Computed values

HfNb2Br6 in P1, no spin
functional: r2SCAN+D4
cell volume per atom: 26.5 Å³ per atom

Nb4N3H2 in P-3m1
functional: r²SCAN
elastic shear modulus: 125 GPa
elastic modulus (E): 325 GPa

titania in Pmmn
functional: GGA-PBE
crystallographic density D_x: 3.42 g cm⁻³
formation energy ΔE_cp relative to the most competing phases: 55 meV/atom
cohesive energy E_c: 6.84 eV per atom
lab value: TiO2 (phase not stated): density = 4.2 g/cm³ (300 K); TiO2 (rutile, P42/mnm): cohesive energy = 6.63 eV per atom

K2Te3 in Cmc21
functional: r2SCAN+rVV10
cell volume per atom: 36.9 Å³ per atom
lab value: K2Te3 (Pnma): volume = 37.70 Å³/atom (diffraction)

NiBeSi in F-43m
functional: GGA-PBE
bulk elastic modulus: 145 GPa

BaVCoAs2 in P4/nmm
functional: r²SCAN
crystallographic density D_x: 6.33 g cm⁻³
formation energy ΔE_cp relative to the most competing phases: 33 meV/atom
cohesive energy E_c: 4.19 eV per atom
electronic DOS g(E_F): 0.42 per eV per atom

MgBP3O10 in C2
functional: HSE
cell volume per atom: 12.1 Å³ per atom

(CNCl)4(CCl4) in P-4
functional: r2SCAN+rVV10
computed E_gap: 5.04 eV

Y2Co3Ga in R-3m, ISPIN = 1
functional: r²SCAN
cell volume per atom: 15.6 Å³ per atom

Mn5Sb2F30 in P-1
functional: r2SCAN+U
cell volume per atom: 12.5 Å³ per atom

K3Li4Fe2S6 in C2/m
functional: r²SCAN
magnetic moment: 0.00 Bohr magnetons per atom

vanadyl dibromide in Imm2
functional: r2SCAN+U+rVV10
cell volume per atom: 21.2 Å³ per atom